We ran WC on Ga2AlAs3 (P3m1) and found that its effective mass of electrons is 0.04 m_e. We ran PBE+U on manganese selenide (MnSe) (Cmc2_1) (+2% uniaxial strain along [010]) and found that its largest on-site spin moment is 4.452 μ_B. When rhombohedral bismuth (R-3m) (+0.75% biaxial strain in the (0001) plane) is calculated with PBEsol, the average volume per atom is 35 A^3/atom. When unstrained Bi (R-3m) is measured, the volume is 34.99 Å³/atom (4 K, diffraction). We ran MACE-MPA-0 (machine-learned potential) on InAlN2 (P3m1) (+1% uniaxial strain along [0001]) and found that its average volume per atom is 13 A^3/atom. We ran PBE on AlCdInO4 (R3m) and found that its hole effective mass mh* harmonically averaged over directions is 2.912 m_e. When Li2Cl3 (R-3c) is calculated with revPBE, the density of states N(E) averaged over approximately EF ± 0.2 eV is 1.018 states/eV per atom. We ran LDA on In4C2Sn (R3m) (remark: doubtful: it includes the strain energy of another functional's geometry) and found that its E_f is 0.8 eV/atom. We ran GW (G0W0@PBE) on β-quartz silica (+2% biaxial strain in the (0001) plane) and found that its calculated band gap is 8.5 eV. When unstrained SiO2 (phase not stated) is measured, the band gap is 9.0 eV (indirect). We ran WC on Al3GaSe6 (R3) and found that its E_f is -0.8 eV/atom. When SnPbGe2Se4 (Pm) (+1.5% biaxial strain in the (001) plane) is calculated with LDA, the hole effective mass mh* harmonically averaged over directions is 0.403 m_e, the energy relative to the unstrained structure is 3.139 meV/atom and the average in-plane stress (σxx + σyy)/2 (tensile > 0) is 1.341 GPa. We ran PBEsol on Ni3Ir (Pmm2) (on the lattice of Ru3Ir) and found that its density of states N(E) averaged over approximately EF ± 0.2 eV is 1.924 states/eV per atom, its average Fermi velocity is 1.691 10⁵ m/s, its electron spin polarization in an energy window around EF is -55.30 % and its largest on-site spin moment is 0.847 μ_B. When Ge3C (P-4m2) is calculated with r2SCAN, the bulk modulus B0 is 105 GPa. When BaBi3 (Pm-3m) is calculated with PBEsol, the average volume per atom is 32 A^3/atom. When AuInSn3 (Cc) (-1% uniaxial strain along [001]) is calculated with LAK, the density of states N(E) averaged over approximately EF ± 0.2 eV is 0.364 states/eV per atom. When Hf2ZrCN2 (I4/mmm) is calculated with PBEsol, the density of states N(E) averaged over approximately EF ± 0.2 eV is 0.235 states/eV per atom, the intraband plasma frequency ωp (isotropic average) is 6.536 eV, the basal-plane Drude plasma energy ħω_p is 7.296 eV, the ħω_p,c is 4.656 eV, the ⟨ρλ⟩ (orientational average) is 10.50 10⁻¹⁶ Ω m² and the resistivity–mean free path product in the basal plane is 8.577 10⁻¹⁶ Ω m². We ran PBEsol on Ga2AlSb3 (Imm2) (remark: without LO-TO splitting) and found that its highest phonon wavenumber at q = 0 (without LO–TO splitting) is 313 cm-1. We ran LDA+U on SrPbTi2O6 (Imm2) and found that its effective mass of electrons is 0.84 m_e. We ran PBE on CoSBr (Pmmn) and found that its N(EF) is 0.267 states/eV per atom. We ran PBE on GaGe3 (Fm-3m) and found that its mass per unit volume is 6.202 g/cm³, its mean distance to the closest neighbouring atom is 2.924 Å, its length of lattice vector a is 6.753 Å and its mean Ge-site bond distance (CN = 8) is 2.924 Å. We ran PBE on RuNiGe2 (P4/mmm) (+3% biaxial strain in the (001) plane, other dimensions held) and found that its density of states N(E) averaged over approximately EF ± 0.2 eV is 0.674 states/eV per atom, its energy relative to the unstrained structure is 24.85 meV/atom and its average in-plane stress (σxx + σyy)/2 (tensile > 0) is 9.190 GPa. When GdGa (Cmcm) (-0.5% biaxial strain in the (001) plane) is calculated with PET-OMat-S (machine-learned potential), the energy relative to the unstrained structure is 0.429 meV/atom and the average in-plane stress (σxx + σyy)/2 (tensile > 0) is -0.546 GPa. When LiAgCl2 (P4/mmm) is calculated with rev-vdW-DF2, the calculated band gap is 1.3 eV. When CuGa2O4 (Fd-3m) (on the lattice of CuRh2O4) is calculated with LDA+U, the net magnetic moment μ is 0.1 μB/atom. We ran PBE on Li3Ag3Sn2 (R3m) (-1% uniaxial strain along [1-100]) and found that its density of states N(E) averaged over approximately EF ± 0.2 eV is 0.258 states/eV per atom, its energy relative to the unstrained structure is -0.213 meV/atom and its uniaxial stress σ (positive in tension) is -0.078 GPa.